Computed values

Formula, Space group, System, Method, Remark, Result, experimental value
VSi4C4Sn, #156, -, DFT-PBE, -, calculated energy gap 0.00 eV, -
NbW4MoC6, #187, "(0001) biaxial strain, ε = -2%", DFT-PBEsol, -, cell volume per atom 10.1 Å³ per atom, -
PtPd2, #139, +2% strain applied along the [100] axis, DFT-PBE, -, "electronic DOS in a window of about ±0.2 eV centered on the Fermi energy 2.064 states/eV per atom; ΔE vs. the undeformed cell 2.557 meV atom⁻¹; σ (uniaxial, tension positive) 2.450 GPa", -
Pb3ZrF10, Pmmm, -, DFT (LDA), -, calculated energy gap 3.02 eV, -
Sn2SeH2, #12, -, rev-vdW-DF2, -, cell volume per atom 20.7 Å³ per atom, -
Ba2TiSnO6, #225, "(001) biaxial strain, ε = +1.6%", DFT-PBEsol, -, density 6.586 g/cc; mean NN distance 2.166 Å; minimum first-shell distance around Ti 1.948 Å; longest center-to-vertex distance in the Ti coordination polyhedron 2.004 Å; strain along the (001) plane normal -1.018 %, -
GaAlTe3, #12, -, SevenNet-0 (machine-learned potential), -, cell volume per atom 30.0 Å³ per atom, -
CrFeN2, #115, with the lattice vectors of VFeN2, DFT-PBEsol, -, net spin moment 0.36 μB/atom, -
LiBiI4, C2/m, -, r2SCAN+D3(BJ), -, electron effective mass 0.50 mₑ, -
Pb3ZrTi2O9, #6, "(001) biaxial strain, ε = +2.4%", DFT-PBEsol, -, longest center-to-vertex distance in the O coordination polyhedron 2.235 Å; strain along the (001) plane normal -1.660 %, -
V6AuSi, #200, -, DFT-PBE, -, density 8.008 g/cc; mean NN distance 2.409 Å; unit cell dimension a 4.792 Å; average of the 12 shortest interatomic distances from the Au site 2.696 Å, -
Ag2PbO2, C2/c, -1.5% biaxial strain in the (001) plane, DFT (r2SCAN), -, longest center-to-vertex distance in the Ag coordination polyhedron 2.097 Å; strain along the (001) plane normal 1.585 %, -
Sr3NiIrO6, #167, -, DFT (r2SCAN), -, maximum local spin moment 1.640 μ_B, "ordered moment 1.5 μB (rhombohedral chain structure (K4CdCl6-type), for Ni, 2 K, neutron powder diffraction)"
MnZnTe2, #8, -, DFT (LDA), -, ΔHf -0.17 eV/atom, -
Ca3NP, #221, -, DFT-PBEsol, -, G_VRH 56.79 GPa; Young's modulus E in the Hill approximation 133.3 GPa; elastic stiffness constant C11 161.1 GPa; elastic stiffness constant C12 21.42 GPa; elastic stiffness constant C44 49.44 GPa, -
ZnSn3O4, -, sheet, DFT-PBEsol, doubtful, ionisation energy 5.36 eV, -
ordered In0.25Ga0.75P, #160, -, DFT-PBEsol, -, unit cell dimension a 3.919 Å; unit-cell parameter c 38.55 Å; density 4.352 g/cc; mean NN distance 2.371 Å; minimum first-shell distance around P 2.342 Å; longest center-to-vertex distance in the P coordination polyhedron 2.535 Å, -
WHfO4, Cmmm, -, DFT-PBE, -, cell volume per atom 12.2 Å³ per atom, -
ZrTaGe2, Pmm2, "-2.4% uniaxial strain along [010], other dimensions held", WC, -, electronic DOS in a window of about ±0.2 eV centered on the Fermi energy 0.536 states/eV per atom, -
ordered Ta0.5Nb0.5C, #174, "(0001) biaxial strain, ε = -1.6%", CHGNet 0.3.0 (machine-learned potential), -, ΔE vs. the undeformed cell 9.191 meV atom⁻¹; ⟨σ∥⟩ (tension positive) -7.104 GPa, -
Fe8Co7Ni, P4/mmm, -, MACE-MPA-0 (machine-learned potential), -, elastic stiffness constant C44 140.8 GPa; VRH Poisson's ratio 0.289; isotropic aggregate VP 6.421 km/s; transverse elastic wave velocity in the polycrystal 3.496 km/s; elastic Debye temperature θD 511.8 K, -
TiCo, Pm-3m, -0.75% biaxial strain in the (001) plane, DFT-PBEsol, -, density 7.038 g/cc; mean NN distance 2.539 Å; minimum first-shell distance around Co 2.539 Å; longest center-to-vertex distance in the Co coordination polyhedron 2.539 Å; strain along the (001) plane normal 0.988 %, -
Sc2In3GaN6, Cm, -, PET-OMat-S (machine-learned potential), without LO-TO splitting, top zone-centre optical mode 589 cm-1, -
titanium, #229, -, DFT-PBE, doubtful: the cell is unstable against strain in DFT, elastic stiffness constant C11 93.81 GPa; elastic stiffness constant C12 115.8 GPa; elastic stiffness constant C44 41.23 GPa, -
ordered W0.75Mo0.25S0.5Se1.5, #6, -1.5% strain applied along the [010] axis, DFT (LDA), -, cell volume per atom 19.0 Å³ per atom, -
Rb2K2V5O12, #164, -, DFT (r2SCAN), -, "calculated band gap on the k-point mesh, which may exceed the true gap (0 if below 0.1 eV) 0.23 eV", -
ordered Hf0.5Zr0.5SSe, #156, "(0001) biaxial strain, ε = +2.4%", r2SCANh, -, calculated energy gap 1.35 eV, -
In3Ga2AlN6, #8, -, PBE+D3, -, harmonic average of the effective mass of holes over crystal directions 0.286 mₑ, -
ordered Sr2Mo0.5W0.5CrO6, #139, -, rSCAN, not the ground state; doubtful, electronic DOS in a window of about ±0.4 eV centered on the Fermi energy 0.183 states/eV per atom; spin polarization around the Fermi energy -53.51 %; maximum local spin moment 2.680 μ_B, -
PrBi2O4I, #123, at 8 GPa, DFT-PBEsol, -, electronic DOS in a window of about ±0.2 eV centered on the Fermi energy 1.047 states/eV per atom; spin polarization around the Fermi energy 97.15 %; maximum local spin moment 1.744 μ_B, -
AuSb2, Fm-3m, -, r2SCAN+D3(BJ), -, electronic DOS in a window of about ±0.2 eV centered on the Fermi energy 0.339 states/eV per atom; elastic stiffness constant C11 91.58 GPa; elastic stiffness constant C12 79.32 GPa; elastic stiffness constant C44 -12.11 GPa, -
lithium scandium tetrafluoride, #166, at 3 GPa, DFT-PBE, -, cell volume per atom 11.0 Å³ per atom, -